DFT results

Compound	Space group	System	Method	Remark	Result	expt.
germanium disulfide	-	2D sheet, +3% in-plane uniaxial strain perpendicular to the shortest lattice vector	HSE06@PBE	-	calculated band gap 2.3 eV	-
ordered Sn₀.₂₅Si₀.₂₅Ge₀.₅	Cm, monoclinic	under biaxial strain of +2% in the (001) plane	r²SCAN	-	energy relative to the unstrained cell 8.161 meV/atom; mean in-plane stress, positive in tension 2.660 GPa	-
copper scandium fluoride CuScF₄	R3̄m, rhombohedral	-	SevenNet-0 (machine-learned potential)	without LO-TO splitting	highest zone-center phonon frequency 428 cm-1	-
L12 Pd₃La	Pm3̄m, cubic	-	r2SCAN+rVV10	-	volume 18 Å³/atom	volume = 18.98 Å³/atom (diffraction)
AgLaOSe	I4₁md, tetragonal	under 2 GPa	GGA-PBEsol	-	change in volume -2.523 %	-
Sc₂CaSi₂O₈	P3̄c1, trigonal	-	PW91	-	calculated band gap 4.8 eV	-
Fe2Co3Ni3	P-4m2	-1% biaxial strain in the (001) plane	PET-OMat-S (machine-learned potential)	-	energy relative to the unstrained cell 1.318 meV/atom; mean in-plane stress, positive in tension -1.958 GPa	-
InGa3As4	P-43m	-	GGA-PBE	doubtful	shear modulus (Hill average) 24.86 GPa; Young's modulus (Hill average) 65.32 GPa; elastic constant C11 84.52 GPa; elastic constant C12 45.51 GPa; elastic constant C44 29.23 GPa; Poisson's ratio (Hill average) 0.314	-